We ran PET-MAD-S 1.6 (machine-learned potential) on Na3Fr2ICl4 in Cm, no. 8 and found that its vt (polycrystal) is 1.327 km/s and its elastic Debye temperature θD is 136.9 K.

When Hf2Si in I4/mcm (+1% uniaxial strain along [110]) is calculated with r2SCAN meta-GGA, the cell volume per atom is 19 Å^3/atom.

When Sr6AlFeO2 in Fm-3m is calculated with DFT (PBEsol) (remark: doubtful), the ΔEf is -0.9 eV atom⁻¹.

When GaInAs2 in Cm, no. 8 is calculated with MACE-MPA-0 (machine-learned potential), the cell volume per atom is 27 Å^3/atom.

We ran WC on AlGa4P4As in Imm2, no. 44 and found that its theoretical band-gap energy is 1.4 eV.

We ran DFT (PBEsol) on Li3InAl2S6 in I-4 and found that its cell volume per atom is 20 Å^3/atom.

When Co2ZrSb2 in I4/mmm, no. 139 is calculated with SOGGA, the DOS within ~0.2 eV of EF is 0.562 states/eV per atom, the spin polarization near the Fermi level is -6.70 % and the largest local magnetic moment (spin contribution) is 0.516 Bohr magnetons.

When AlTi4Mg3 in P4/mmm, no. 123 is calculated with MACE-MPA-0 (machine-learned potential) (remark: doubtful: it relaxed to a cell whose proportions differ from the given one's by over 8%), the softest optical mode frequency at q = 0 (negative if unstable) is 109.5 cm⁻¹.

We ran r2SCAN+rVV10 on CaB2ZrO6 in R-3c, no. 167 and found that its hole eff. mass (directional harmonic avg.) is 2.256 mₑ.

When Ga2Ni3Mn in P-3m1, no. 164 (-0.75% biaxial strain in the (0001) plane) is calculated with DFT (PBEsol), the cell volume per atom is 12 Å^3/atom.

When Fe2Co2Al in R-3m is calculated with HSE06 hybrid DFT, the magnetic moment per atom is 1.9 μ_B/atom.

We ran HSE06+D3(BJ) on GaYTe3 in Cmc21, no. 36 and found that its theoretical band-gap energy is 1.0 eV.

When Cd2PtAg in P4/mmm (on the lattice of Mg2PtAg) is calculated with r2SCAN meta-GGA, the ab-plane ρ × λ is 8.909 10⁻¹⁶ Ω m² and the ρ0λ along c is 11.71 10⁻¹⁶ Ω m².

We ran DFT (PBEsol) on GaAl3O4 in C2, no. 5 and found that its isotropic aggregate VP is 7.062 km/s, its vt (polycrystal) is 3.992 km/s and its elastic Debye temperature θD is 565.0 K.

We ran r2SCAN meta-GGA on HgZnCuBSe4 in I-4, no. 82 (remark: without LO-TO splitting) and found that its ω_max(Γ) is 561 cm⁻¹.

We ran EV93 on Sn3PO4F3 in R3, no. 146 and found that its mean clamped-ion dielectric constant is 3.402, its long-wavelength refractive index n∞ averaged over polarisation directions is 1.845 and its extraordinary minus ordinary refractive index is -0.005. Measurements on it find a size of the birefringence of 0.027 (at 546 nm, polarizing microscope with Berek compensator).